First-principles data

r2SCAN predicts that CuLaSrSe3 (Pnma) has a volume of 26.6 A^3/atom.
r2SCAN gives Bi8Al7Cr(BO3)16 (P1) a volume of 13.3 A^3/atom.
OFR2 predicts that Bi12Ni4Sr (Im-3) has a volume of 26.1 A^3/atom.
r2SCAN+rVV10 predicts that TcSn7Ag16Te8S16 (Fmm2) has a volume of 26.4 A^3/atom.
r2SCAN predicts that Zn3FeZr4 (Im-3m) has a volume of 18.0 A^3/atom.
r2SCAN+rVV10 gives ordered MnSb0.25As0.75 (P-6m2) a volume of 18.1 A^3/atom.
r2SCAN+rVV10 gives InCaI3 (Cmcm) a volume of 38.8 A^3/atom.
r2SCAN gives AlHf2Si (Amm2) a volume of 17.9 A^3/atom.
r2SCAN+rVV10 predicts that InLaO (P4/nmm) has a volume of 24.4 A^3/atom.
r2SCAN predicts that MoZn35O36 (P3m1) has a volume of 12.0 A^3/atom.
r2SCAN gives AuLaGe (P63mc) a volume of 23.9 A^3/atom. Experiment gives AuLaGe (P63mc) a volume of 23.45 Å³/atom (diffraction).
r2SCAN+rVV10 predicts that ordered CdSe0.25S0.75 (P-43m) has a volume of 25.8 A^3/atom.
r2SCAN predicts that Pr15SbI16O80 (C2) has a volume of 14.8 A^3/atom.
HSEsol gives Hg7MgCs16I8Br24 (Cm) a volume of 42.6 A^3/atom.
r2SCAN predicts that GaNaTe2 (P1) (treated as non-magnetic) has a volume of 33.0 A^3/atom.
r2SCAN+rVV10 gives Ga2Ca2Se2S3 (P-3m1) a volume of 24.0 A^3/atom.
r2SCAN gives Cu3La4O4S4 (I-42m) a volume of 17.8 A^3/atom.
r2SCAN predicts that LiGeTaO5 (C2/c) has a volume of 12.5 A^3/atom. Experimentally, it has a volume of 12.59 Å³/atom (diffraction).
r2SCAN+rVV10 gives HfCuCsTe3 (P21/m) a volume of 32.8 A^3/atom.
r2SCAN gives CsSbTeO6 (Imma) a volume of 14.9 A^3/atom.
r2SCAN+rVV10 gives double perovskite TiZnLa2O6 a volume of 12.2 A^3/atom. In experiments on TiZnLa2O6 (P21/c), the volume is 12.33 Å³/atom (diffraction).
r2SCAN+rVV10 gives C6H4O4N2 (P-1) a volume of 9.5 A^3/atom.
r2SCAN gives TiO(SO4) (Pnma) a volume of 13.7 A^3/atom. Measurements on it find a volume of 12.95 Å³/atom (298 K, diffraction).
r2SCAN+rVV10 predicts that Sc4AsTe3 (P63/mmc) has a volume of 23.9 A^3/atom.